BaPt3Al2 (P6/mmm) | GGA-PBE | net magnetization 0.00 Bohr magnetons per atom
(CNCl)(CCl4) (No. 11) | r2SCAN+D4 | E_f -0.04 eV per atom
NdAl3C3 (No. 160) | r2SCAN+rVV10 (remark: 4f levels left out) | calculated lowest direct bandgap 1.12 eV
β-chromium oxide hydroxide (No. 31), start: HSE06 | spin-polarised G0W0@HSE06 | separation between the conduction band edge and the lowest unoccupied d level in G₀W₀ starting from HSE06 0.00 eV
CsLaS2 (No. 166) | r²SCAN | G 22 GPa | elastic modulus 55 GPa
VMnSi (No. 62) | r²SCAN | calculated E_gap 0.00 eV
NiP2O5F2 (C2) | r2SCAN+U | density 3.03 g/cm^3
Sr3Os2Tc2O12 (P-4) | r²SCAN | maximum on-site magnetic moment 1.30 μ_B | volume magnetization μ_0M 0.00 T
Li2PdO3 (No. 12) | HSE | calculated lowest direct bandgap 3.40 eV; vs measured: band gap = 2.29 eV (UV-vis diffuse reflectance)
Th3Ir2CuGa3 (No. 189) | r²SCAN | net magnetization 0.00 Bohr magnetons per atom
half-Heusler lithium zinc antimonide | r²SCAN | V/N 21.3 Å³/atom
Mn2Ta2O9 (C2/m) | r2SCAN+U (remark: the magnetic order is undecided) | net magnetization 0.46 Bohr magnetons per atom
LaAc3Fe4O12 (Im-3) | r2SCAN+U | net magnetization 0.00 Bohr magnetons per atom
ZrVNiB6 (No. 51) | r²SCAN | E_f -0.65 eV per atom
LiYW2O8 (C2/c) | HSE | E_f -2.51 eV per atom
La2Ge2Bi (No. 127) | r²SCAN | E_f -0.88 eV per atom
chalcopyrite magnesium silicon phosphide | r2SCANh | E_f -0.54 eV per atom
Tl2AgCuS2 (P2/m) | optB86b-vdW | E_f -0.23 eV per atom
RbCdBrCl2 (No. 65) | r²SCAN | net magnetization 0.00 Bohr magnetons per atom
Sr3ZnTiN4 (No. 129) | r²SCAN | density 4.69 g/cm^3 | energy relative to competing phases 1 meV atom⁻¹ | cohesive energy E_c 4.53 eV per atom
CaMnGa2Si (No. 129) | r²SCAN | density 4.63 g/cm^3 | cohesive energy E_c 3.58 eV per atom | DOS at E_F 0.269 per eV per atom
LiNiF3 (No. 161) | r²SCAN | E_f -2.61 eV per atom
RbPb2Ta3O10 (P4/mmm) | HSE | calculated E_gap 3.10 eV
Ta2CoRu (No. 225) | r²SCAN | net magnetization 0.56 Bohr magnetons per atom
CaYNi4Si4 (P4/mmm) | r²SCAN | G 68.3 GPa | elastic modulus 174 GPa
LaU2Sb3S3 (No. 129) | r²SCAN | maximum on-site magnetic moment 2.55 μ_B | volume magnetization μ_0M 0.29 T | magnitude of the spin polarization at the Fermi level 69 % | energy advantage of parallel spin alignment over the best alternative arrangement 4 meV per magnetic atom
elpasolite-type Cs2KAgF6 | r²SCAN | bulk modulus 37 GPa
CrHfF6 (I4/mmm) | r²SCAN | V/N 17.2 Å³/atom
GdGa2 (No. 141) | r²SCAN | E_f -0.73 eV per atom; vs measured: GdGa2 (P6/mmm): formation enthalpy = -218.4 kJ/mol, or -0.7545 eV/atom (high-temperature direct synthesis calorimetry)
MnWI5 (No. 67) | r2SCAN+U+rVV10 | maximum on-site magnetic moment 4.49 μ_B | volume magnetization μ_0M 0.00 T | energy advantage of parallel spin alignment over the best alternative arrangement -110.3 meV per magnetic atom
Li2MgTiO4 (Pc) | r²SCAN | V/N 11.2 Å³/atom
NiSi3P4 (I-42m) | r²SCAN | net magnetization 0.00 Bohr magnetons per atom